DFT results

DFT (PBEsol) gives cubic ordered Li2Se0.75S0.25 in Pm-3m, no. 221 a static dielectric constant κ of 7.7.

DFT (PBEsol) gives NaLi2P in Fm-3m a static dielectric constant κ of 15.0.

DFT (PBEsol) gives cubic ordered Sn0.25Si0.75C in P-43m, no. 215 a static dielectric constant κ of 11.6.

DFT (PBEsol) predicts that LiYTe2 in R-3m has a static dielectric constant κ of 19.9.

DFT (PBEsol) gives tetragonal GeO2 in I41/amd, no. 141 a static dielectric constant κ of 11.7. As measured, GeO2 (P42/mnm) has a static permittivity of 14.5 (single crystal, in the basal plane, infrared reflectance).

DFT (PBEsol) gives monoclinic GaAl2P2Sb in Cm, no. 8 (remark: doubtful) a static dielectric constant κ of 12.9.

DFT (LDA) gives cubic ZrPtGe in F-43m, no. 216 a static dielectric constant κ of 20.6.

DFT (PBEsol) predicts that ZrNiGe half-Heusler (remark: doubtful) has a static dielectric constant κ of 25.2.

DFT (PBEsol) gives rhombohedral ordered Sc0.5In0.5N in R-3m, no. 166 a static dielectric constant κ of 42.6.

DFT (PBEsol) gives AlYO3 in P3m1 a static dielectric constant κ of 13.4. As measured, AlYO3 (Pnma) has a static permittivity of 16 (300 K, at 10 GHz).

DFT (PBEsol) predicts that tetragonal Mg2HgSSe2 in I-4m2, no. 119 (remark: doubtful) has a static dielectric constant κ of 11.3.

DFT (PBEsol) predicts that BaSr3S4 in Pm-3m has a static dielectric constant κ of 13.3.

DFT (PBEsol) gives NaN3 in R-3m a static dielectric constant κ of 4.6. In the lab, NaN3 (R-3m) shows a static permittivity of 6.4.

DFT (PBEsol) gives rhombohedral ScAl2GaN4 in R-3m, no. 166 a static dielectric constant κ of 32.9.

DFT (PBEsol) predicts that rhombohedral ZnCdC2O6 in R-3, no. 148 has a static dielectric constant κ of 9.8.

DFT (PBEsol) predicts that trigonal Ga2BP3 in P3m1, no. 156 (remark: doubtful) has a static dielectric constant κ of 12.0.